First-principles data

At the r²SCAN level, body-centered cubic elemental lithium ((001) in-plane biaxial strain of -3%) shows a density of states within about 0.2 eV of the Fermi energy of 0.445 states/eV per atom, a mean Fermi speed of 9.169 10⁵ m/s, a ħω_p (directional average) of 6.963 eV, a bare in-plane plasma frequency ωp,ab of 6.975 eV, a c-axis Drude plasma frequency of 6.939 eV and a mean ρ0 × λ over crystal directions of 9.619 10⁻¹⁶ Ω m². Experiment gives unstrained Li (Im-3m) a plasma energy of 6.4 eV (Drude fit to optical data) and a plasma energy of 6.4 eV (by fitting optical data).
According to r²SCAN, TaNbN (P3m1) has a density of states within about 0.2 eV of the Fermi energy of 0.406 states/eV per atom and a mean Fermi speed of 6.274 10⁵ m/s.
At the GGA-PBEsol level, AuCd-type IrMo shows a density of states within about 0.2 eV of the Fermi energy of 0.670 states/eV per atom, a mean Fermi speed of 5.757 10⁵ m/s, a ħω_p (directional average) of 6.975 eV and a mean ρ0 × λ over crystal directions of 6.665 10⁻¹⁶ Ω m².
At the GGA-PBEsol level, Heusler YAu2In (Fm-3m) shows a density of states within about 0.2 eV of the Fermi energy of 0.413 states/eV per atom, a mean Fermi speed of 8.357 10⁵ m/s, a Hill-averaged shear modulus GH of 26.53 GPa, a VRH Young's modulus of 73.50 GPa, a second-order elastic constant C11 of 126.0 GPa and a second-order elastic constant C12 of 96.71 GPa.
According to GGA-PBEsol, α′-InAg3 (No. 221) ((001) plane strained biaxially by -1.5%, remaining dimensions unchanged) (remark: doubtful) has a density of states within about 0.2 eV of the Fermi energy of 0.285 states/eV per atom and a total energy per atom referenced to zero strain of 5.081 meV per atom.
At the GGA-PBEsol level, Mo (Im-3m) (+3% shear strain between [001] and [110]) shows a density of states within about 0.2 eV of the Fermi energy of 0.621 states/eV per atom, a mean Fermi speed of 7.978 10⁵ m/s, a ħω_p (directional average) of 8.806 eV, a mean ρ0 × λ over crystal directions of 5.895 10⁻¹⁶ Ω m² and a shear component of the stress tensor of 3.454 GPa. When Mo (Im-3m) is measured, the product of resistivity and mean free path is 6.2 10⁻¹⁶ Ω m² (film, 295 K, by Fuchs' model, Fuchs-Sondheimer fit of resistivity against thickness). When unstrained Mo (Im-3m) is measured, the plasma energy is 7.46 eV (by Drude fit to optical constants).
At the GGA-PBEsol level, AlWTiC (No. 187) shows a density of states within about 0.2 eV of the Fermi energy of 0.529 states/eV per atom, a Hill-averaged shear modulus GH of 127.2 GPa, a VRH Young's modulus of 311.2 GPa, a second-order elastic constant C11 of 353.6 GPa, a second-order elastic constant C12 of 93.05 GPa and a second-order elastic constant C13 of 118.1 GPa.
According to PBEsol+SOC, AlRhMoNb (No. 99) has a density of states within about 0.2 eV of the Fermi energy of 0.828 states/eV per atom and a mean Fermi speed of 2.764 10⁵ m/s.
According to GGA-PBEsol, rock-salt zirconium(III) nitride (No. 225) has a density of states within about 0.2 eV of the Fermi energy of 0.329 states/eV per atom, a mean Fermi speed of 10.30 10⁵ m/s, a Hill-averaged shear modulus GH of 159.6 GPa, a VRH Young's modulus of 400.0 GPa, a second-order elastic constant C11 of 589.2 GPa and a second-order elastic constant C12 of 110.4 GPa. Experimentally, ZrN (Fm-3m) has a shear modulus of 157 GPa (cubic rocksalt), a Young's modulus of 495 GPa (fcc), a C11 of 471 GPa (rock salt) and a C12 of 88 GPa (295 K, neutron scattering).
According to LAK, Be2PbP2 (No. 164) has a density of states within about 0.2 eV of the Fermi energy of 0.118 states/eV per atom.
At the r²SCAN level, TiGeSb (P4/nmm) shows a density of states within about 0.2 eV of the Fermi energy of 0.411 states/eV per atom, a ħω_p (directional average) of 4.041 eV, a bare in-plane plasma frequency ωp,ab of 4.676 eV, a c-axis Drude plasma frequency of 2.293 eV, a mean ρ0 × λ over crystal directions of 17.00 10⁻¹⁶ Ω m² and a ρ0λ within the basal plane of 12.78 10⁻¹⁶ Ω m².
At the GGA-PBE level, molybdenum monophosphide (MoP) (No. 109) (lattice fixed to that of TaP) shows a density of states within about 0.2 eV of the Fermi energy of 0.696 states/eV per atom and a mean Fermi speed of 3.559 10⁵ m/s.
At the GGA-PBEsol level, Heusler GaPd2Sc shows a density of states within about 0.2 eV of the Fermi energy of 0.486 states/eV per atom and a mean Fermi speed of 6.217 10⁵ m/s.
At the vdW-DF-cx level, TiP-type zirconium monoarsenide (at a pressure of 16 GPa) shows a density of states within about 0.2 eV of the Fermi energy of 0.270 states/eV per atom.
According to r2SCAN+rVV10, Ta2WN3 (P-6m2) has a density of states within about 0.2 eV of the Fermi energy of 0.356 states/eV per atom.
According to r²SCAN, yttrium diboride (YB2) (No. 139) has a density of states within about 0.2 eV of the Fermi energy of 0.546 states/eV per atom, a mean Fermi speed of 5.354 10⁵ m/s, a ħω_p (directional average) of 5.423 eV, a bare in-plane plasma frequency ωp,ab of 4.518 eV, a c-axis Drude plasma frequency of 6.885 eV and a mean ρ0 × λ over crystal directions of 10.03 10⁻¹⁶ Ω m².
At the BLYP level, Rh2LaB2C (No. 139) shows a density of states within about 0.2 eV of the Fermi energy of 0.366 states/eV per atom.
At the GGA-PBEsol level, Al3Cu (No. 166) shows a density of states within about 0.2 eV of the Fermi energy of 0.336 states/eV per atom, a mean Fermi speed of 11.18 10⁵ m/s, a Hill-averaged shear modulus GH of 38.94 GPa, a VRH Young's modulus of 103.1 GPa, a second-order elastic constant C11 of 132.8 GPa and a second-order elastic constant C12 of 62.69 GPa.
According to PBEsol+D3(BJ), SrZn5 (P6/mmm) (on the lattice of LaZn5) has a density of states within about 0.2 eV of the Fermi energy of 0.344 states/eV per atom.
At the vdW-DF level, RuMoN (No. 129) shows a density of states within about 0.2 eV of the Fermi energy of 0.711 states/eV per atom.
According to r²SCAN, NaAg2 (Fd-3m) (+1.5% biaxial strain in the (001) plane) has a density of states within about 0.2 eV of the Fermi energy of 0.272 states/eV per atom, a ħω_p (directional average) of 6.160 eV, a bare in-plane plasma frequency ωp,ab of 6.159 eV, a c-axis Drude plasma frequency of 6.161 eV, a mean ρ0 × λ over crystal directions of 13.51 10⁻¹⁶ Ω m² and a ρ0λ within the basal plane of 13.40 10⁻¹⁶ Ω m².
According to WC, WTiN (R3m) has a density of states within about 0.2 eV of the Fermi energy of 0.553 states/eV per atom and a mean Fermi speed of 4.052 10⁵ m/s.
According to r²SCAN, hexagonal nickel monoantimonide has a density of states within about 0.2 eV of the Fermi energy of 0.456 states/eV per atom, a ħω_p (directional average) of 6.391 eV, a bare in-plane plasma frequency ωp,ab of 6.524 eV, a c-axis Drude plasma frequency of 6.116 eV, a mean ρ0 × λ over crystal directions of 10.28 10⁻¹⁶ Ω m² and a ρ0λ within the basal plane of 10.14 10⁻¹⁶ Ω m².
According to GGA-PBEsol, hexagonal titanium diboride ((0001) plane strained biaxially by -4.5%, remaining dimensions unchanged) has a density of states within about 0.2 eV of the Fermi energy of 0.112 states/eV per atom, a ħω_p (directional average) of 4.119 eV, a bare in-plane plasma frequency ωp,ab of 4.173 eV, a c-axis Drude plasma frequency of 4.011 eV, a mean ρ0 × λ over crystal directions of 20.90 10⁻¹⁶ Ω m² and a ρ0λ within the basal plane of 19.92 10⁻¹⁶ Ω m².
According to DFT-LDA, RhAg3 (No. 187) (lattice fixed to that of Ru3Rh) has a density of states within about 0.2 eV of the Fermi energy of 0.698 states/eV per atom and a mean Fermi speed of 4.534 10⁵ m/s.
According to r²SCAN, MoVTaC2 (No. 160) has a density of states within about 0.2 eV of the Fermi energy of 0.616 states/eV per atom, a ħω_p (directional average) of 5.656 eV, a bare in-plane plasma frequency ωp,ab of 5.337 eV, a c-axis Drude plasma frequency of 6.245 eV, a mean ρ0 × λ over crystal directions of 7.909 10⁻¹⁶ Ω m² and a ρ0λ within the basal plane of 8.500 10⁻¹⁶ Ω m².
At the GGA-PBE level, B19 IrW shows a density of states within about 0.2 eV of the Fermi energy of 0.627 states/eV per atom and a mean Fermi speed of 5.697 10⁵ m/s.
At the r²SCAN level, diamond cubic elemental tin ((110) in-plane biaxial strain of +1.5%) shows a density of states within about 0.2 eV of the Fermi energy of 0.042 states/eV per atom, a total energy per atom referenced to zero strain of 4.274 meV per atom and an average in-plane stress (σxx + σyy)/2 (tensile > 0) of 1.250 GPa.
At the WC level, rock-salt LaTe (Fm-3m) shows a density of states within about 0.2 eV of the Fermi energy of 0.685 states/eV per atom, a mean Fermi speed of 6.470 10⁵ m/s, a ħω_p (directional average) of 4.966 eV and a mean ρ0 × λ over crystal directions of 13.72 10⁻¹⁶ Ω m².
At the GGA-PBEsol level, WRuN (P4/nmm) shows a density of states within about 0.2 eV of the Fermi energy of 0.685 states/eV per atom, a ħω_p (directional average) of 5.950 eV, a bare in-plane plasma frequency ωp,ab of 6.796 eV, a c-axis Drude plasma frequency of 3.719 eV, a mean ρ0 × λ over crystal directions of 7.336 10⁻¹⁶ Ω m² and a ρ0λ within the basal plane of 5.740 10⁻¹⁶ Ω m².
According to DFT-LDA, LaRhSi3 (I4mm) has a density of states within about 0.2 eV of the Fermi energy of 0.353 states/eV per atom.
At the GGA-PBEsol level, L12 Cu3Pd ((001) plane strained biaxially by +1.6%, remaining dimensions unchanged) shows a density of states within about 0.2 eV of the Fermi energy of 0.390 states/eV per atom, a ħω_p (directional average) of 6.847 eV, a bare in-plane plasma frequency ωp,ab of 6.795 eV, a c-axis Drude plasma frequency of 6.949 eV, a mean ρ0 × λ over crystal directions of 8.155 10⁻¹⁶ Ω m² and a ρ0λ within the basal plane of 8.171 10⁻¹⁶ Ω m².